Simulation summary

rev-vdW-DF2 gives Si2CGe [P-6m2] a V/N of 19.3 Å³/atom. r2SCAN gives rhombohedral CdCs2O6SSe [R3m] a m_e* of 0.66 m_0. PET-OMat-S (machine-learned potential) predicts that trigonal Co10NiPd [P3m1] has a compression modulus of 161 GPa. PBE predicts that trigonal C8HfSi7 [P3m1] has a directionally averaged hole effective mass (harmonic mean) of 0.887 m_0. PET-OMAD-S (machine-learned potential) gives SiGe7 [P3m1] (remark: without LO-TO splitting) a highest optical phonon frequency at Γ of 379 cm^-1. PET-OMAD-S (machine-learned potential) predicts that rhombohedral BInN2 [R3m] has a stiffness matrix element C11 of 83.36 GPa, a stiffness matrix element C12 of 268.1 GPa, a stiffness matrix element C13 of 110.5 GPa, a stiffness matrix element C33 of 529.8 GPa and a stiffness matrix element C44 of 68.74 GPa. HSE06@PBE predicts that tetragonal MgO2Sn [P4mm] has a calculated electronic band gap of 2.45 eV. PBE predicts that rhombohedral C5Nb3Ta2 [R-3m] (-1% isotropic strain within the (0001) plane) has a V/N of 11.1 Å³/atom. PBE gives AuGaTe2 [I4/mcm] a DOS within ~0.4 eV of E_F of 0.527 states/eV per atom. rev-vdW-DF2 gives monoclinic MnPS3 [C2/m] (+0.5% isotropic strain within the (001) plane) a V/N of 20.1 Å³/atom. PBEsol predicts that hexagonal LaY [P-6m2] has a cell length a of 3.611 angstrom, a unit-cell parameter c of 5.807 angstrom, a calculated density of 5.769 g/cm³, an average distance from each atom to its closest neighbor of 3.575 angstrom, a minimum first-shell distance around Y of 3.575 angstrom and a largest Y–ligand distance in the first coordination shell of 3.611 angstrom. As measured, Pt (Fm-3m) has a volume of 15.09 Å³/atom (diffraction). WC gives Pt a V/N of 15.2 Å³/atom. PET-OMat-S (machine-learned potential) gives Mg2Cd3S4Te [I-4m2] (remark: without LO-TO splitting) a highest optical phonon frequency at Γ of 351 cm^-1. r2SCAN predicts that monoclinic CoO8P2V [P2_1/m] has a magnetic moment of 0.17 μ_B/atom. PET-OMat-S (machine-learned potential) gives cubic Au7Mo [Fm-3m] a v_L (polycrystal) of 2.970 km s⁻¹, a speed of sound (shear waves, polycrystal) of 0.941 km s⁻¹ and a θ_D from elastic constants of 121.9 K. r2SCAN gives rock-salt CV (-0.8% isotropic strain within the (001) plane) a DOS within ~0.2 eV of E_F of 0.530 states/eV per atom, a mean Fermi speed of 4.935 10⁵ m/s, an energy difference ΔE with respect to the unstrained lattice of 2.781 meV atom⁻¹ and an average of the two in-plane principal stresses (tension taken as positive) of -6.206 GPa.